Computed values

rock-salt MgS (space group Fm-3m), +1% biaxial strain in the (001) plane by PET-OMAD-S (machine-learned potential) => average volume per atom 17.6 Å³/atom [measured: unstrained MgS (Fm-3m): volume 17.61 Å³/atom (diffraction)]
tetragonal perovskite strontium hafnate by GGA-PBE => average volume per atom 13.9 Å³/atom
SnSi5Ge6 (space group No. 25) by GGA-PBEsol => average volume per atom 22.3 Å³/atom
M'-YTaO4 (space group P2/c), +1% biaxial strain in the (100) plane by AM05 => average volume per atom 12.3 Å³/atom [measured: unstrained YTaO4 (P2/c): volume 12.25 Å³/atom (diffraction)]
ordered W0.5Mo0.5N (space group No. 9), -3% isotropic strain within the (001) plane by GGA-PBEsol => average volume per atom 9.6 Å³/atom
Zr2PbBaO6 (space group No. 25), +1% isotropic strain within the (001) plane by GGA-PBE => average volume per atom 15.3 Å³/atom
TaSi4Ge5 (space group No. 8) by PET-OMat-S (machine-learned potential) => average volume per atom 22.9 Å³/atom
cubic perovskite yttrium orthoaluminate by GGA-PBE => average volume per atom 10.3 Å³/atom [measured: YAlO3 (P63/mmc): volume 12.34 Å³/atom (diffraction)]
In2Cu3ScO6 (space group No. 12), +0.5% uniaxial strain parallel to [010] by GGA-PBEsol => average volume per atom 13.4 Å³/atom
AlMoWNi (space group No. 216) by DFT-LDA => average volume per atom 13.8 Å³/atom
Al2InNP2 (space group No. 156) by PET-MAD-S 1.6+D3(BJ) (machine-learned potential) => average volume per atom 18.4 Å³/atom
ZnO (space group P63mc) by r²SCAN => average volume per atom 11.9 Å³/atom
iron diboride (FeB2) (space group No. 62), -1% isotropic strain within the (010) plane by GGA-PBEsol => average volume per atom 6.9 Å³/atom [measured: unstrained FeB2 (P6/mmm): volume 8.12 Å³/atom (diffraction)]
InGaSe3 (space group C2/m) by WC => average volume per atom 24.8 Å³/atom
scandium (Sc) (space group No. 225) by MACE-MPA-0 (machine-learned potential) => average volume per atom 24.7 Å³/atom [measured: volume 23.41 Å³/atom (diffraction)]
Lu2CaS4 (space group Fd-3m) by GGA-PBE => average volume per atom 26.0 Å³/atom [measured: Lu2CaS4 (Pnma): volume 22.62 Å³/atom (diffraction)]
AlGaInSb3 (space group No. 44) by GGA-PBEsol => average volume per atom 30.8 Å³/atom
ordered In1.5Ga0.5O3 (space group No. 146), -2.4% isotropic strain within the (0001) plane by GGA-PBEsol => average volume per atom 11.6 Å³/atom
VTa2MoO8 (space group No. 8), +1% isotropic strain within the (001) plane by PET-OMat-S (machine-learned potential) => average volume per atom 14.1 Å³/atom
MoCrTaC3 (space group No. 156) by MACE-MPA-0 (machine-learned potential) => average volume per atom 10.0 Å³/atom
Hg2ZnTe3 (space group C2), -2% biaxial strain in the (100) plane by r²SCAN => average volume per atom 30.1 Å³/atom
TiCo (space group No. 221) by AM05 (remark: not the ground state) => average volume per atom 12.6 Å³/atom
Co2Fe (space group No. 139) by GGA-PBE => average volume per atom 11.2 Å³/atom
Ti (space group P6/mmm) by GGA-PBE => average volume per atom 17.2 Å³/atom [measured: Ti (P63/mmc): volume 17.66 Å³/atom (diffraction)]